At the GGA-PBE level, gillespite I (BaFeSi$_{4}$O$_{10}$) shows an a-axis length of 7.581 Å and a cell parameter along the c axis of 16.484 Å. In the lab, it shows a = 7.52, c = 16.08 Å.

At the BLYP level, CsCl-type PdIn shows an a-axis length of 3.390 Å. When it is measured, a = 3.22 Å (CsCl type).

At the optB88-vdW level, InI in Cmcm shows an a-axis length of 4.810 Å, a b-axis lattice constant of 12.916 Å and a cell parameter along the c axis of 4.892 Å. Experimentally, it has a = 4.763, b = 12.781, c = 4.909 Å (diffraction, on the paper's own axes).

At the AM05 level, IrSn2 in Fm-3m shows an a-axis length of 6.336 Å. Experiment gives it a = 6.338 Å (fluorite type).

At the HSE06+D3 level, Zn2Mo3O8 in P63mc shows an a-axis length of 5.709 Å and a cell parameter along the c axis of 9.855 Å. When it is measured, a = 5.782, c = 9.934 Å (293 K, diffraction).

At the GGA-PBEsol level, Tl$_{2}$TeI$_{6}$ in P2$_{1}$/c shows an a-axis length of 7.579 Å, a b-axis lattice constant of 8.389 Å, a cell parameter along the c axis of 13.287 Å and a β of 123.90 deg. When it is measured, a = 7.765, b = 8.174, c = 13.756 Å (X-ray powder diffraction, on the paper's own axes).

At the r²SCAN level, dimolybdenum trisulfide in P2$_{1}$/m shows an a-axis length of 6.135 Å, a b-axis lattice constant of 3.211 Å, a cell parameter along the c axis of 8.694 Å and a β of 102.59 deg.

At the HSE06+D3 level, Tl2BiP2S7 in C2/c (remark: D3 may have made this false) shows an a-axis length of 22.757 Å, a b-axis lattice constant of 6.644 Å, a cell parameter along the c axis of 18.588 Å and a β of 121.73 deg.

At the r²SCAN level, MnGa$_{4}$ in Im$\bar{3}$m shows an a-axis length of 5.576 Å. When MnGa4 (Im-3m) is measured, a = 5.596 Å (cubic PtHg4 type, 300 K, powder X-ray diffraction).

At the RPBE level, niobium iron antimonide half-Heusler shows an a-axis length of 5.994 Å. As measured, it has a = 5.956 Å (300 K, powder XRD).

According to AM05, dolomite CaMg(CO3)2 in R-3 has an a-axis length of 4.823 Å and a cell parameter along the c axis of 16.052 Å. As measured, CaMg(CO3)2 (R-3) has a = 4.811, c = 16.047 Å (diffraction).

At the vdW-DF3-opt2 level, W10O29 in P2/m shows an a-axis length of 12.108 Å, a b-axis lattice constant of 3.795 Å, a cell parameter along the c axis of 23.742 Å and a β of 94.45 deg. Experiment gives it a = 12.08, b = 3.782, c = 23.62 Å (polycrystal, powder X-ray diffraction, on the paper's own axes).

At the HSE level, Pb4(BO3)2(SO4) in P21/c shows an a-axis length of 7.038 Å, a b-axis lattice constant of 16.071 Å, a cell parameter along the c axis of 9.634 Å and a β of 109.31 deg.

According to r²SCAN, InSb$_{2}$S$_{4}$Cl in C2/m has an a-axis length of 20.287 Å, a b-axis lattice constant of 3.862 Å and a cell parameter along the c axis of 11.787 Å. Experimentally, it has a = 19.877, b = 3.852, c = 11.484 Å (293 K, X-ray diffraction, on the paper's own axes).

According to LAK, CsSc(SeO$_{3}$)$_{2}$ in Pnma has an a-axis length of 17.614 Å, a b-axis lattice constant of 5.655 Å and a cell parameter along the c axis of 7.030 Å. In experiments on CsSc(SeO3)2 (Pnma), a = 17.48, b = 5.604, c = 6.992 Å (298 K, diffraction, on the paper's own axes).

At the HSE level, pyrochlore Sn$_{2}$Ta$_{2}$O$_{7}$ shows an a-axis length of 10.625 Å. Measurements on Sn2Ta2O7 (Fd-3m) find a = 10.57 Å (sukulaite).

According to r2SCAN-L, Pt$_{5}$Se$_{4}$ in P2$_{1}$/c has an a-axis length of 6.669 Å, a b-axis lattice constant of 4.682 Å, a cell parameter along the c axis of 11.333 Å and a β of 101.52 deg. In the lab, Pt5Se4 (P21/c) shows a = 6.584, b = 4.602, c = 11.1 Å (single crystal, X-ray diffraction, on the paper's own axes).

At the rVV10 level, CsCuS$_{6}$ in P$\bar{1}$ shows an a-axis length of 7.136 Å, a b-axis lattice constant of 10.699 Å, a cell parameter along the c axis of 11.245 Å, a unit-cell parameter α of 74.63 deg, a β of 87.01 deg and an angle between the a and b axes of 78.37 deg.

At the r2SCAN0 level, 2H-molybdenum diselenide in P6$_{3}$/mmc shows an a-axis length of 3.283 Å and a cell parameter along the c axis of 13.677 Å. Experiment gives it a = 3.289, c = 12.92 Å (2H, powder X-ray diffraction).

At the r2SCAN+rVV10 level, chalcopyrite silver aluminium sulfide shows an a-axis length of 5.709 Å and a cell parameter along the c axis of 10.289 Å. In the lab, it shows a = 5.707, c = 10.28 Å (chalcopyrite, 298 K).

At the RPBE level, rock-salt europium(II) oxide shows an a-axis length of 5.134 Å. Measurements on it find a = 5.141 Å (rock salt, undoped, insulating).

According to r²SCAN, CsBiGeS$_{4}$ in P2$_{1}$/c has an a-axis length of 6.645 Å, a b-axis lattice constant of 6.979 Å, a cell parameter along the c axis of 19.314 Å and a β of 111.66 deg.

According to optB88-vdW, Zr2Ag in I4/mmm has an a-axis length of 3.248 Å and a cell parameter along the c axis of 12.086 Å. Measurements on Zr2Ag (I4/mmm) find a = 3.246, c = 12.004 Å (X-ray powder diffraction).

According to vdW-DF2, Y$_{5}$Pb$_{3}$ in P6$_{3}$/mcm has an a-axis length of 9.240 Å and a cell parameter along the c axis of 6.797 Å.